Simulation summary

| crystal | space group | system | experimental value | theory | remark | calculated lowest direct bandgap [eV] |
|---|---|---|---|---|---|---|
| Sc$_{3}$Ga$_{2}$AlN$_{6}$ (scandium gallium aluminum nitride) | Cm, #8 | - | - | GGA-PBEsol | - | 1.517 |
| Cd3BeS3Se | R3m | - | - | optB88-vdW | - | 1.431 |
| YLaSiGeO$_{7}$ | P1, #1 | +3.6% (010) biaxial strain | - | r2SCAN meta-GGA | - | 4.888 |
| LaScS$_{3}$ (lanthanum scandium sulfide) | Pnma, #62 | -1.5% (010) biaxial strain | - | GGA-PBEsol | - | 1.670 |
| rock-salt lead monotelluride | - | external pressure of 6 GPa | PbTe (rocksalt, Fm-3m) at ambient pressure: smallest direct gap 0.32 eV (300 K) | GW (G₀W₀@PBE) | - | 0.584 |
| GeSi$_{5}$ | Pmma, #51 | [010] axis strained uniaxially by -1.6% | - | HSE06@PBE | - | 1.103 |
| SnSi7Ge8 | Cm | -1.2% biaxial strain in the (100) plane | - | GGA-PBE | - | 0.475 |
| Ge3Si7 | Cm | -2.4% uniaxial strain along [010], other dimensions held | - | GGA-PBE | - | 0.476 |
| LiAgGeS3 | P21 | - | - | GGA-PBE | - | 1.574 |
| SiWO$_{5}$ | I4mm, #107 | - | - | HSE06@PBE | - | 3.523 |
| In4Se3S | Pm | - | - | GW (G₀W₀@PBE) | - | 0.978 |
| Au$_{8}$O$_{3}$S | P$\bar{4}$2m, #111 | +1.6% equibiaxial strain in (001), other strain components zero | - | r2SCAN+rVV10 | - | 0.653 |
| B1 magnesium monosulfide | - | - | - | GW (G₀W₀@PBEsol) | - | 5.166 |
| Cu2PbO2 | C2/c | +6.75% shear strain between [100] and [010] | unstrained Cu2PbO2 (C2/c): band gap 1.7 eV (powder, optical measurement) | DFT-LDA | - | 0.735 |
| Li$_{2}$TaNbO$_{6}$ (lithium tantalum niobium oxide) | R3, #146 | +1.5% (11$\bar{2}$0) biaxial strain | - | HSE06@PBE | - | 5.375 |
| GaAl$_{2}$NP$_{2}$ | P3m1, #156 | - | - | PBEsol+D3(BJ) | doubtful: the gap is so narrow that the bands may be crossed or inverted | 0.062 |